Computed values

Crystal  Symmetry  System  Theory  Remark  Result  observed
BiSbSTe₂  -  2D sheet, isotropic in-plane strain of +1%  DFT (PBE)  -  mean distance to the nearest neighbour 2.982 Å; height between the outermost atoms 6.953 Å; shortest distance from Bi to its first shell of neighbours 2.991 Å; longest distance from Bi to its first shell of neighbours 3.080 Å  -
tetragonal Hf₂CN  P4/mmm  -  PET-MAD-S 1.6 (machine-learned potential)  without LO-TO splitting  highest zone-center phonon frequency 518 cm-1  -
rhombohedral Cs₆OCl₄  R3̄c  +2% biaxial strain parallel to (0001)  DFT-LDA  -  calculated band gap 1.76 eV  -
Cs2NaYCl6  Fm-3m  -  DFT (PBE)  -  volume 32.3 Å³/atom  volume 30.97 Å³/atom (diffraction)
ScTaO4  P-4m2  at 3 GPa  DFT (PBEsol)  -  calculated band gap 2.47 eV  -
orthorhombic Sn₈AuPd  C222  +1% biaxial strain parallel to (001)  DFT (PBE)  doubtful  energy relative to the unstrained cell 1.401 meV/atom  -
trigonal CrLaTeO₆  P3̄1c  -  HSE06 hybrid DFT  -  net magnetic moment 0.33 μB/atom  -
NdMnO3  Pm-3m  -  DFT (PBEsol)  not the ground state  largest spin moment on one atom 3.084 μB  NdMnO3 (orthorhombic perovskite, Pnma): ordered moment 4.1 μB (for Mn, 2 K, A-type antiferromagnetic Mn order, neutron powder diffraction)
monoclinic NiPt₃Ge₂Si₂  Pm  uniaxial strain ε = +3.6% along [010]  SevenNet-0 (machine-learned potential)  -  volume 15.4 Å³/atom  -
monoclinic MoW₂Ge₃Si₃  Cm  -  SevenNet-0 (machine-learned potential)  -  formation energy -0.25 eV/atom  -
monoclinic ordered Si₀.₅Ge₀.₅  Cm  -3% biaxial strain parallel to (010)  Tersoff (force field)  -  volume 20.3 Å³/atom  -
PtO2  -  sheet  r2SCAN+rVV10  -  ionization energy 7.34 eV  -
RbLaCuO3  Imm2  at 4 GPa  PW91  -  density of states within about 0.2 eV of the Fermi level 0.162 states/eV per atom  -
orthorhombic CoV₂YH₆  Amm2  -  PET-OMat-S (machine-learned potential)  -  formation energy -0.15 eV/atom  -
hexagonal IrMn₃  P6₃/mmc  -  r2SCAN meta-GGA  -  density of states within about 0.2 eV of the Fermi level 1.054 states/eV per atom  -
tetragonal NbZrBa₂O₆  P4/mmm  -  DFT (PBE)  -  density of states within about 0.2 eV of the Fermi level 0.215 states/eV per atom  -
tetragonal SnTiPbBaO₆  P4₂/mmc  -  DFT (PBE)  doubtful  hole mass (harmonic mean over directions) 0.984 m_e  -
tetragonal Mo₂NbZr₂C₅  I4/mmm  -  PET-MAD-S 1.6 (machine-learned potential)  -  lowest optical phonon at the zone centre (negative if imaginary) -47.13 cm⁻¹  -
trigonal ordered HgS₀.₅Te₀.₅  P3m1  -  SevenNet-0 (machine-learned potential)  -  elastic constant C44 5.64 GPa; Poisson's ratio (Hill average) 0.426; longitudinal speed of sound in a polycrystal 2.463 km/s; transverse speed of sound in a polycrystal 0.883 km/s; elastic Debye temperature 94.08 K  -
tetragonal AlFeLa₂O₆  P4/mmm  at p = 8 GPa  DFT (PBE)  -  density of states within about 0.2 eV of the Fermi level 0.244 states/eV per atom; spin polarisation near the Fermi level -57.32 %  -
tetragonal Sn₅MgO₆  P4mm  -  rSCAN  -  mean electron effective mass 0.39 m_e  -
trigonal ordered AlP₀.₅As₀.₅  P3m1  -  PBE+D3(BJ)  -  calculated band gap 1.79 eV  -
monoclinic Ru₃OsSb₈  C2/m  -  DFT (PBEsol)  -  lowest optical phonon at the zone centre (negative if imaginary) 66.54 cm⁻¹  -
monoclinic ordered Sn₀.₂₅Si₀.₇₅O₂  P2/m  uniaxial strain ε = -0.75% along [001]  r2SCAN meta-GGA  -  volume 8.8 Å³/atom  -
orthorhombic SnZnAg₂Te₄  Ama2  -  SevenNet-0 (machine-learned potential)  -  volume 33.6 Å³/atom  -
orthorhombic PtCeSi₂  Cmcm  -  CHGNet 0.3.0 (machine-learned potential)  -  volume 18.7 Å³/atom  volume 18.99 Å³/atom (diffraction)
rock-salt ScSe  Fm-3m  -  DFT (PBEsol)  -  volume 19.8 Å³/atom  volume 20.09 Å³/atom (diffraction)
cubic ordered Mg₀.₅Cd₀.₅In₂O₄  F4̄3m  with the lattice vectors of MgCdGa₄O₈  rSCAN  -  mean electron effective mass 0.28 m_e  -
trigonal ordered GaTe₀.₂₅Se₀.₇₅  P3m1  -  SevenNet-l3i5+D3(BJ) (machine-learned potential)  without LO-TO splitting  highest zone-center phonon frequency 274 cm-1  -
monoclinic Ti₂ZrPb₃O₉  Pm  -  DFT (PBEsol)  -  shortest distance from O to its first shell of neighbours 1.758 Å; longest distance from O to its first shell of neighbours 2.222 Å  -
trigonal ordered Ge₀.₅Si₀.₅C  P3m1  -  r2SCAN meta-GGA  -  volume 11.1 Å³/atom  -
rhombohedral WNi₂CoO₆  R3  -  LAK  -  largest spin moment on one atom 2.648 μB  -